Simulation summary

When weberite-type La3TaO7 in Cmcm is calculated with DFT-HSE06, the theoretical smallest direct band-gap energy Eg,dir is 5.13 eV and the theoretical electronic band gap Eg with SOC included is 5.00 eV. As measured, it has a band gap of 4.6 eV (orthorhombic weberite).
We ran DFT-HSE06 on SnSb2Te4 in R-3m and found that its theoretical smallest direct band-gap energy Eg,dir is 0.46 eV.
We ran HSE06+D3 on CdTeI in C2/m and found that its theoretical smallest direct band-gap energy Eg,dir is 1.99 eV, its theoretical electronic band gap Eg with SOC included is 1.71 eV, its crystal density is 5.82 g/cc and its energy above the convex hull of competing phases is 40 meV per atom.
We ran r2SCAN+rVV10 on Ag2GeTeS2 in Cc and found that its theoretical smallest direct band-gap energy Eg,dir is 1.07 eV.
We ran DFT-HSE06 on tetradymite-type Sb2Te2Se in R-3m and found that its theoretical smallest direct band-gap energy Eg,dir is 0.36 eV. Measurements on it find a band gap of 0.34 eV (296 K, optical transmission).
We ran DFT-HSE06 on TlSe-type InGaTe2 in I4/mcm and found that its theoretical smallest direct band-gap energy Eg,dir is 0.23 eV and its theoretical electronic band gap Eg with SOC included is 0.20 eV.
We ran DFT-HSE06 on Tl2Hg5Te8 in I-4m2 and found that its theoretical smallest direct band-gap energy Eg,dir is 0.30 eV and its theoretical electronic band gap Eg with SOC included is 0.00 eV.
We ran DFT-HSE06 on Lu2CdS4 thiospinel and found that its theoretical smallest direct band-gap energy Eg,dir is 2.15 eV and its theoretical electronic band gap Eg with SOC included is 2.10 eV. In experiments on it, the band gap is 2.5 eV (powder, 300 K, optical).
We ran DFT-HSE06 on Y3RuO7 in C2221 and found that its theoretical smallest direct band-gap energy Eg,dir is 2.45 eV.
When YAg3Te3 in R-3 is calculated with DFT-HSE06, the theoretical smallest direct band-gap energy Eg,dir is 1.77 eV.
When Ga4GeSb2Te in I-4 is calculated with DFT-HSE06, the theoretical smallest direct band-gap energy Eg,dir is 0.88 eV and the theoretical electronic band gap Eg with SOC included is 0.67 eV.
When In2SiTe6 in C2/c is calculated with DFT-HSE06, the theoretical smallest direct band-gap energy Eg,dir is 1.44 eV and the theoretical electronic band gap Eg with SOC included is 1.34 eV.
We ran DFT-HSE06 on Rb2VO3 in Cmcm and found that its theoretical smallest direct band-gap energy Eg,dir is 3.57 eV and its theoretical electronic band gap Eg with SOC included is 3.49 eV.
When Cs3BAs2 in C2/c is calculated with DFT-HSE06, the theoretical smallest direct band-gap energy Eg,dir is 2.33 eV and the theoretical electronic band gap Eg with SOC included is 2.15 eV. In experiments on Cs3BAs2 (monoclinic), the band gap is 1.8 eV (single crystal).
When RbCr3O8 in C2/m is calculated with DFT-HSE06, the theoretical smallest direct band-gap energy Eg,dir is 3.39 eV, the crystal density is 3.16 g/cc and the energy above the convex hull of competing phases is 2 meV per atom.
When β-hafnium nitride bromide is calculated with DFT-HSE06, the theoretical smallest direct band-gap energy Eg,dir is 3.49 eV and the theoretical electronic band gap Eg with SOC included is 2.75 eV.
We ran DFT-HSE06 on BiSbS3 in Pnma and found that its theoretical smallest direct band-gap energy Eg,dir is 1.84 eV.
When ordered In0.75Al0.25P in P-43m is calculated with HSEsol, the theoretical smallest direct band-gap energy Eg,dir is 2.08 eV, the theoretical electronic band gap Eg with SOC included is 2.04 eV, the crystal density is 4.34 g/cc and the energy above the convex hull of competing phases is 9 meV per atom. Experiment gives In0.75Al0.25P (alloy, P63mc) a band gap of 2.05 eV (nanostructure, 300 K, cathodoluminescence).
When TbAs3Se6 in P21/m is calculated with DFT-HSE06 (remark: 4f levels left out), the theoretical smallest direct band-gap energy Eg,dir is 0.96 eV.
We ran DFT-HSE06 on Mg2SnGeN4 in Pc and found that its theoretical smallest direct band-gap energy Eg,dir is 3.10 eV, its theoretical electronic band gap Eg with SOC included is 3.10 eV, its crystal density is 4.82 g/cc and its energy above the convex hull of competing phases is 6 meV per atom.
We ran DFT-HSE06 on baddeleyite-type niobium oxynitride in P21/c and found that its theoretical smallest direct band-gap energy Eg,dir is 2.89 eV and its theoretical electronic band gap Eg with SOC included is 2.76 eV. As measured, NbON (P21/c) has an optical gap of 2.1 eV (at an unstated temperature, on a film).
We ran DFT-HSE06 on Rb8Ta6O19 in I4/m and found that its theoretical smallest direct band-gap energy Eg,dir is 5.04 eV and its theoretical electronic band gap Eg with SOC included is 5.02 eV.
We ran DFT-HSE06 on osarsite (OsAsS) in P21/c and found that its theoretical smallest direct band-gap energy Eg,dir is 2.17 eV.
We ran r2SCANh on rock salt yttrium nitride and found that its theoretical smallest direct band-gap energy Eg,dir is 1.56 eV, its theoretical electronic band gap Eg with SOC included is 1.12 eV, its crystal density is 5.84 g/cc and its energy above the convex hull of competing phases is -343 meV per atom. As measured, it has a smallest direct gap of 1.45 eV (powder, optical absorption edge), a band gap of 1.5 eV and a density of 5.9 g/cm³ (cubic, theoretical density).
We ran DFT-HSE06 on IrV3O9 in C2/c and found that its theoretical smallest direct band-gap energy Eg,dir is 1.71 eV.
When MgZnS2 in Pna21 is calculated with DFT-HSE06, the theoretical smallest direct band-gap energy Eg,dir is 3.97 eV, the crystal density is 2.99 g/cc and the energy above the convex hull of competing phases is 14 meV per atom.
We ran DFT-HSE06 on GeF2 (germanium difluoride) in P212121 and found that its theoretical smallest direct band-gap energy Eg,dir is 5.60 eV and its theoretical electronic band gap Eg with SOC included is 5.20 eV.
We ran DFT-HSE06 on MgAl2Te4 in R-3m and found that its theoretical smallest direct band-gap energy Eg,dir is 1.39 eV and its theoretical electronic band gap Eg with SOC included is 1.11 eV.
We ran DFT-HSE06 on Y2ZnS4 in Pnma and found that its theoretical smallest direct band-gap energy Eg,dir is 3.38 eV.
We ran DFT-HSE06 on Cs2SnO3 in Cmcm and found that its theoretical smallest direct band-gap energy Eg,dir is 4.22 eV, its theoretical electronic band gap Eg with SOC included is 4.21 eV, its crystal density is 5.57 g/cc and its energy above the convex hull of competing phases is -36 meV per atom.
We ran DFT-HSE06 on SrSbF5 in Pbcm and found that its theoretical smallest direct band-gap energy Eg,dir is 6.31 eV.
When zinc blende cadmium telluride is calculated with DFT-HSE06, the theoretical smallest direct band-gap energy Eg,dir is 1.57 eV. In the lab, it shows a band gap of 1.45 eV (298 K).